DFT results

Q: What does r²SCAN give for cerium bismuth oxide (Ce3BiO4) in P4/mmm, No. 123?
A: The volume is 18.9 Å³/atom.

Task: estimate the r²SCAN result for the Pd-Au-Al compound Pd2Au2Al in I4/mmm, No. 139.
Answer: shear modulus 40 GPa and Young's modulus 112 GPa

Task: estimate the r²SCAN result for Tb3Co2Zn3 in Cmcm.
Answer: bulk modulus 73 GPa

Q: What does Boltzmann equation in PET-OMat, on a structure that the potential relaxed and DFT didn't give for Co2V2O7 in C2/c (temperature: 300)?
A: The share of the lattice thermal conductivity that is tunnelling between modes at 300 K by the Boltzmann equation in a learned potential is 16.16 %, the share of the heat-carrying phonons' scattering that is by four-phonon collisions at 300 K by the Boltzmann equation in a learned potential is 19.9 %, the free path beyond which half of the heat is carried at 300 K by the Boltzmann equation in a learned potential is 23.4 nm, the lattice thermal conductivity along a at 300 K by the Boltzmann equation in a learned potential is 3.16 W/(m K), the lattice thermal conductivity along b at 300 K by the Boltzmann equation in a learned potential is 2.39 W/(m K) and the lattice thermal conductivity along c at 300 K by the Boltzmann equation in a learned potential is 2.69 W/(m K).

Task: estimate the r²SCAN result for copper(I) tetracyanoborate in P-43m, No. 215.
Answer: density 1.90 g/cm³, energy above competing phases 493 meV/atom and cohesive energy 5.75 eV/atom
When it is measured, the density is 1.849 g/cm³ (from X-ray cell).

Q: What does rev-vdW-DF2 give for the Ba-Cu-Ga compound Ba2CuGa in R3m, No. 160?
A: The density is 4.59 g/cm³, the energy above competing phases is 22 meV/atom and the states at Fermi level is 0.75 per eV per atom.

Q: What does Boltzmann equation in r2SCAN+U give for HfWO4 in I41/amd?
A: The share of the lattice thermal conductivity that is tunnelling between modes at 300 K by the Boltzmann equation in r2SCAN+U is 7.12 % and the mean width of the phonons, as a share of their frequency, in r2SCAN+U at 300 K is 2.2 %.

Q: What does DD-RSH-CAM give for titanium disulphide in Pnma, No. 62?
A: The computed band gap is 0.56 eV.
When TiS2 (1T, P-3m1) is measured, the band gap is 0.17 eV.

Q: What does HSE give for Br6ClNb3S in P3m1, No. 156?
A: The computed least direct gap is 1.61 eV.

Q: What does isotropic Eliashberg theory in r2SCAN give for niobium sulfide (Nb2S) in P4/nmm, No. 129 (spin-orbit: if heavy)?
A: The superconducting temperature by isotropic Eliashberg theory is 8.0 K.

Task: estimate the r²SCAN result for strontium iridium germanide (Sr2Ir2Ge) in Immm, No. 71.
Answer: formation energy -0.47 eV/atom

Task: estimate the HSE result for zinc orthogermanate in Pnma, No. 62.
Answer: computed band gap 4.01 eV
In the lab, Zn2GeO4 (R-3) shows a band gap of 4.68 eV.

Task: estimate the r2SCAN+rVV10 result for Ho10Tl3Bi3 in P-62m.
Answer: formation energy -0.69 eV/atom

Q: What does r2SCAN+U give for FeO6SbV in P42nm, No. 102?
A: The largest atomic moment is 4.01 μB, the magnetisation is 0.00 T and the lead of parallel spins over the best other order is -27 meV per magnetic atom.

Q: What does r²SCAN give for the W-Pd compound WPd12 in Im-3, No. 204?
A: The ratio of the second-greatest to the greatest of the three principal plasma energies is 1, the share of sunlight that a flat surface absorbs is 37 %, the transmittance of daylight through a film 200 nm thick is 0.00 %, the plasmonic quality −ε1/ε2 at 555 nm is 0.07, the reflectance at 555 nm is 59 % and the contrast of the reflectance between polarisations at 555 nm is 0 points.

Task: estimate the r2SCAN, from the optical spectrum result for AlB2-type tantalum diboride.
Answer: plasma energy of the free electrons 9.33 eV

Task: estimate the r2SCAN, from the optical spectrum result for Nb3S6Se2W in Imm2, No. 44.
Answer: plasma energy of the free electrons 2.46 eV

Q: What does HSE give for ordered Ga0.5Al0.5N in Pna21, No. 33?
A: The volume is 10.9 Å³/atom.

Q: What does r2SCANh give for HgZn2Se3 in Fdd2?
A: The computed least direct gap is 1.41 eV, the computed band gap with spin-orbit coupling is 1.30 eV, the density is 6.38 g/cm³ and the energy above competing phases is 9 meV/atom.

Q: What does HSE give for Ca2O10Si2TiZr in P-1, No. 2?
A: The computed least direct gap is 5.05 eV and the computed band gap with spin-orbit coupling is 5.02 eV.

Task: estimate the r²SCAN result for the Th-Mn-Hg compound Th6MnHg2 in P-62m, No. 189.
Answer: shear modulus 24 GPa and Young's modulus 63 GPa

Task: estimate the r²SCAN result for the Ti-Pd-Au compound Ti4Pd15Au in P4/mmm, No. 123.
Answer: net magnetic moment 0.00 μB/atom

Task: estimate the r²SCAN result for clinoenstatite (magnesium metasilicate) in P21/c, No. 14.
Answer: volume 10.3 Å³/atom
Experimentally, MgSiO3 (P21/c) has a volume of 10.61 Å³/atom (diffraction).

Q: What does r²SCAN give for tantalum gallium carbide (Ta4Ga2C) in Pbam, No. 55?
A: The phonon-limited resistivity at 300 K along the best direction is 21.54 μΩ cm.

Task: estimate the r²SCAN result for the La-Zn-Ga compound La3Zn4Ga4 in Immm, No. 71.
Answer: density 6.61 g/cm³, energy above competing phases 18 meV/atom, cohesive energy 3.24 eV/atom and states at Fermi level 0.52 per eV per atom

Q: What does the Bethe-Salpeter equation for an X-ray absorption spectrum (on r2SCAN's bands) give for triiodoborane in P63/m, No. 176?
A: The cross-section at the first peak of the B K edge by the Bethe-Salpeter equation is 8.00 Mb.

Task: estimate the r²SCAN result for the (10-10) surface of W-Mo compound W6Mo in R-3, No. 148.
Answer: surface energy 3.64 J/m2

Q: What does r²SCAN give for magnesium orthovanadate in Cmce, No. 64?
A: The density is 3.53 g/cm³, the energy above competing phases is -27 meV/atom and the cohesive energy is 5.69 eV/atom.
Experimentally, Mg3V2O8 (Cmce) has a density of 3.473 g/cm³ (orthorhombic, calculated crystallographic density).

Task: estimate the r²SCAN result for EuBr2 in Pnnm.
Answer: volume 37.3 Å³/atom

Q: What does DFT-LDA give for Nb2SeTe2 in C2/m, No. 12?
A: The shear modulus is 54 GPa and the Young's modulus is 134 GPa.

Task: estimate the r2SCAN+rVV10, from the optical spectrum result for orthorhombic NiGe in Pnma.
Answer: plasma energy of the free electrons 5.20 eV

Q: What does Boltzmann equation in r2SCAN give for zinc tantalum oxide (Zn3Ta2O8) in C2/c, No. 15?
A: The share of the lattice thermal conductivity that is tunnelling between modes at 300 K by the Boltzmann equation in r2SCAN is 6.97 %, the ratio of the best direction's lattice thermal conductivity to the worst's at 300 K by the Boltzmann equation in r2SCAN is 1.29, the lattice thermal conductivity in its worst direction at 300 K by the Boltzmann equation in r2SCAN is 4.99 W/(m K), the mean width of the phonons, as a share of their frequency, at 300 K by the Boltzmann equation in r2SCAN is 2.10 % and the mean lattice thermal conductivity in r2SCAN at 300 K is 5.61 W/(m K).